1T-PdTe$_{2}$ | MACE-MPA-0 (machine-learned potential) | volume: 25.4 Å³ per atom [measured: volume 23.90 Å³/atom (113 K, diffraction)]
HfO$_{6}$PbSnSr (No. 123) | DFT-PBEsol | volume: 13.7 Å³ per atom
N$_{4}$Nb$_{3}$Ta (No. 65) | DFT-PBE | volume: 10.8 Å³ per atom
LiNbO$_{3}$ (No. 12) | DFT-PBEsol | volume: 11.9 Å³ per atom [measured: LiNbO3 (R3c): volume 10.62 Å³/atom (293 K, diffraction)]
Eu$_{2}$HgIn (No. 225) | DFT-PBE | volume: 30.2 Å³ per atom
CuIn (No. 166), external pressure of 10 GPa | DFT-PBEsol | volume: 15.9 Å³ per atom
sylvanite (AgAuTe$_{4}$), +1.5% strain applied along the [010] axis | PET-OMAD-S+D3(BJ) (machine-learned potential) (remark: doubtful: it relaxed to a cell whose proportions differ from the given one's by over 8%) | volume: 24.4 Å³ per atom [measured: unstrained AgAuTe4 (P2/c): volume 27.76 Å³/atom (diffraction)]
AuIn$_{4}$ (No. 68) | DFT (r2SCAN) | volume: 24.9 Å³ per atom
In2CTe (R3m) | DFT-PBEsol | volume: 24.4 Å³ per atom
Cr$_{3}$MoO$_{12}$ (No. 107) | RPBE (remark: doubtful: it relaxed to a cell whose proportions differ from the given one's by over 8%) | volume: 16.5 Å³ per atom
Ba3Ti2O7 (Fmm2), +2% biaxial strain in the (001) plane | DFT-PBEsol | volume: 14.4 Å³ per atom
CaO$_{6}$SnSrZr (No. 123) | MACE-MPA-0 (machine-learned potential) | volume: 14.2 Å³ per atom
Al$_{6}$C$_{10}$Hf$_{3}$Zr$_{3}$ (No. 156), (11$\bar{2}$0) biaxial strain, ε = +4.5% | PET-OMAD-S (machine-learned potential) | volume: 12.7 Å³ per atom
Cs2PtI6 (Fm-3m) | DFT (r2SCAN) | volume: 43.0 Å³ per atom [measured: volume 38.59 Å³/atom (diffraction)]
Mo$_{7}$Ti (No. 12) | DFT (LDA) | volume: 15.0 Å³ per atom
Cl$_{6}$Cs$_{2}$Pd (No. 225) | DFT-PBEsol | volume: 29.2 Å³ per atom
hcp Cd (P63/mmc) | DFT-PBE | volume: 23.0 Å³ per atom [measured: volume 21.59 Å³/atom (diffraction)]
Al$_{4}$Co$_{2}$Ni (No. 8) | DFT-PBEsol | volume: 12.1 Å³ per atom
Fe$_{6}$Ge$_{6}$Hf (No. 191), FM state | DFT-PBEsol | volume: 13.1 Å³ per atom [measured: Fe6Ge6Hf (P6/mmm): volume 13.48 Å³/atom (diffraction)]
AgCs$_{2}$S$_{4}$Ta (No. 70), -1.5% strain applied along the [100] axis | AM05 | volume: 32.6 Å³ per atom [measured: unstrained AgCs2S4Ta (Fddd): volume 32.40 Å³/atom (diffraction)]
NaTlO2 (R-3m) | revPBE+D3(BJ) | volume: 13.6 Å³ per atom
BiKNb$_{2}$O$_{6}$ (No. 121) | DFT-PBEsol | volume: 12.8 Å³ per atom
CsCl-type RuSi (No. 221) | DFT (LDA) | volume: 12.2 Å³ per atom
B$_{2}$Co$_{3}$Zr (No. 191) | DFT-PBE | volume: 10.4 Å³ per atom [measured: volume 10.39 Å³/atom (diffraction)]
AuCu$_{2}$Ni$_{6}$Sn$_{3}$ (No. 164) | MACE-MPA-0 (machine-learned potential) | volume: 13.9 Å³ per atom
Ge5C (P-62m) | DFT-PBE | volume: 19.3 Å³ per atom
HfN$_{2}$Zr (No. 129), (001) biaxial strain, ε = -2% | SevenNet-0 (machine-learned potential) | volume: 11.8 Å³ per atom
AsOsP (No. 31), external pressure of 8 GPa | DFT-PBEsol | volume: 15.1 Å³ per atom
HfO$_{6}$Sr$_{2}$Ti (No. 87) | DFT-PBEsol | volume: 12.6 Å³ per atom
rock salt MnO (No. 225) | DFT-PBE (remark: not the ground state) | volume: 11.0 Å³ per atom [measured: volume 10.98 Å³/atom (diffraction)]
CoCu$_{3}$ (No. 47), (001) biaxial strain, ε = +3% | DFT-PBE | volume: 12.1 Å³ per atom
Au$_{5}$Na (No. 191) | DFT (LDA) | volume: 19.7 Å³ per atom